According to PBE0, InGaSeTe in P3m1, no. 156 has a computed bandgap of 1.38 eV.
According to DFT (PBE), Zn3Pt3Si2 in Pmmm, no. 47 has a density of states within about 0.2 eV of the Fermi energy of 0.306 states/eV per atom.
At the DFT (PBE) level, NbSiGeC in R3m, no. 160 shows a formation energy per atom of 0.30 eV atom⁻¹.
According to PET-OMat-S+D3(BJ) (machine-learned potential), Al4SbPS3 in P-6m2, no. 187 (pressure: 2 GPa) has an atomic volume of 19.8 Å3/atom.
According to optB88-vdW, rutile-type SiO2 has an atomic volume of 7.9 Å3/atom. As measured, SiO2 (P42/mnm) has a volume of 7.75 Å³/atom (diffraction).
At the r2SCAN+SOC level, KBiHf2O6 in Fm-3m, no. 225 shows a computed bandgap of 0.79 eV.
At the r2SCAN meta-GGA level, KAs4O6I in P6/mmm, no. 191 shows a formation energy per atom of -1.40 eV atom⁻¹.
At the r2SCAN meta-GGA level, ilmenite-type MgSnO3 in R-3 (at 5 GPa) shows an enthalpy relative to the R32 phase of -11.81 meV per atom.
At the PBE+D3 level, Sn2Al in I4/mmm, no. 139 (-4.5% [110] uniaxial strain) shows a density of states within about 0.2 eV of the Fermi energy of 0.505 states/eV per atom.
According to r2SCAN meta-GGA, Al3B5N8 in Cm (-1% uniaxial strain along [100]) has an a-axis lattice constant of 9.578 angstrom, a b-axis lattice constant of 5.526 angstrom, a cell length c of 4.825 angstrom, a mass per unit volume of 3.422 g/cm³, an average nearest-neighbor distance ⟨dNN⟩ of 1.636 angstrom and a shortest B nearest-neighbour distance of 1.574 angstrom.
At the DFT (PBEsol) level, Li8TiO6 in P63cm (on the lattice of Li8SiO6) shows an average nearest-neighbor distance ⟨dNN⟩ of 1.871 angstrom and an avg. NN distance at the Ti site (4 neighbors) of 1.805 angstrom.
According to r2SCAN meta-GGA, InAlAsCl in R3m, no. 160 has a mh* (harmonic average over directions) of 0.775 mₑ.